Simulation summary

GGA-PBEsol predicts that ordered MgGa1.5Al0.5O4 in R3m (biaxially strained by -1.5% in the (0001) plane) has a volume of 9.9 Å³ per atom.

SevenNet-l3i5 (machine-learned potential) gives FePdPt2 in P4/mmm a volume of 14.8 Å³ per atom.

r2SCAN meta-GGA predicts that ordered Cd0.25Mg0.75O in R3m has a calculated band gap of 1.64 eV.

DFT-LDA gives Co2MnSn3 in Cmmm (biaxially strained by -1% in the (100) plane) a magnetic moment of 0.57 μB per atom.

SevenNet-0+D3(BJ) (machine-learned potential) gives Lu2O7Ti2 in C2/m a bulk modulus of 128 GPa.

GGA-PBEsol gives Ba3BrCl5 in Amm2 a formation energy of -2.59 eV per atom.

GGA-PBEsol predicts that Hf2In3La in P4/mmm has a volume of 23.7 Å³ per atom.

CHGNet 0.3.0 (machine-learned potential) predicts that ordered In0.75Al0.25P0.5As0.5 in P3m1 (ε_[1-100] = -1.5%, uniaxial) has a volume of 25.9 Å³ per atom.

GGA-PBEsol predicts that Al2NbPt in P4/mmm (ε_[001] = -0.75%, uniaxial) has a volume of 15.3 Å³ per atom.

DFT-LDA predicts that AlAsHf4N2 in P-6m2 has a density of states within about 0.2 eV of the Fermi level of 0.305 states/eV per atom.

SevenNet-l3i5 (machine-learned potential) predicts that FO4TaZr in P2221 has a volume of 13.7 Å³ per atom.

SevenNet-l3i5 (machine-learned potential) predicts that FeV2 in P-3m1 (under 2.5 GPa pressure) has a lowest optical phonon at the zone centre (negative if imaginary) of 148.9 cm⁻¹.

GGA-PBEsol gives LiLuNiSn in F-43m (biaxially strained by -2% in the (001) plane) an energy relative to the unstrained cell of 8.070 meV/atom and a mean in-plane stress, positive in tension of -3.946 GPa.

HSE12s predicts that PdZr2 in I4/mcm has a calculated band gap of 0.00 eV.

r2SCAN meta-GGA predicts that CoTa5 in C2/m (remark: without LO-TO splitting) has a highest zone-center phonon of 197 cm⁻¹.

N12 predicts that rock-salt OSr in Fm-3m (shear strain of +3.6% between the [001] and [110] directions) has an energy relative to the unstrained cell of 3.873 meV/atom and a shear stress of 2.056 GPa.

HSE06 hybrid DFT gives CuAgGa2Se4 in I-4 a calculated band gap of 1.34 eV.

revTPSS predicts that GeSi2 in Imma (ε_[010] = -1%, uniaxial) has a volume of 20.9 Å³ per atom.

HSE06 hybrid DFT predicts that SeTi3 in Cmcm (in the Ti3S lattice) has a density of states within about 0.2 eV of the Fermi level of 0.363 states/eV per atom.

r2SCAN meta-GGA gives ordered Cs0.5Rb0.5NaS in P4mm a mean lattice thermal conductivity at 300 K of 1.240 W/(m K), a lattice thermal conductivity across the c axis at 300 K of 1.491 W/(m K), a lattice thermal conductivity along the c axis at 300 K of 0.740 W/(m K) and a mean lattice thermal conductivity at 300 K with a single isotope of each element of 1.242 W/(m K).

DFT-LDA gives CaPbS2 in R-3m a hole mass (harmonic mean over directions) of 0.292 m_e.

LAK predicts that GeMo in P213 has a calculated band gap of 0.00 eV.

GGA-PBEsol predicts that Ag2BeGeS4 in I-4 (shear strain of +2.25% between the [110] and [001] directions) has a calculated smallest direct gap of 1.331 eV.

GGA-PBEsol gives LiPtTi4 in P4/mmm (biaxially strained by -0.8% in the (110) plane) a lowest optical phonon at the zone centre (negative if imaginary) of 115.0 cm⁻¹.

GGA-PBEsol predicts that BBrMg2N2 in C2/c (under 8 GPa pressure) has a lowest optical phonon at the zone centre (negative if imaginary) of 77.10 cm⁻¹, a mean electronic relative permittivity of 4.093 and a long-wavelength refractive index (mean over directions) of 2.023.

DFT-LDA gives HfMgO6Sc2 in R-3 a shear modulus (Hill average) of 78.37 GPa, a Young's modulus (Hill average) of 196.9 GPa, an elastic constant C11 of 369.9 GPa, an elastic constant C12 of 131.4 GPa and an elastic constant C13 of 50.49 GPa.

r2SCAN meta-GGA gives antifluorite CMg2 (biaxially strained by +3% in the (001) plane, cell otherwise fixed) (remark: without LO-TO splitting) a highest zone-center phonon of 386 cm⁻¹.

MGGAC predicts that Mg2VO3 in Immm has a largest spin moment on one atom of 2.560 μB.

HSE06 hybrid DFT gives TaNbAs2P2 in P-1 a calculated band gap of 0.00 eV.

HSE06 hybrid DFT predicts that Cd3Pb2STe4 in R3m has a formation energy of -0.47 eV per atom.

GGA-PBEsol predicts that ordered Cd0.2Hg0.8Se0.8Te0.2 in Imm2 has a lowest optical phonon at the zone centre (negative if imaginary) of 18.34 cm⁻¹.

Experimentally, TiMn2 (P63/mmc) has a volume of 13.27 Å³/atom (diffraction). SCAN predicts that TiMn2 in I4/mmm has a volume of 12.0 Å³ per atom.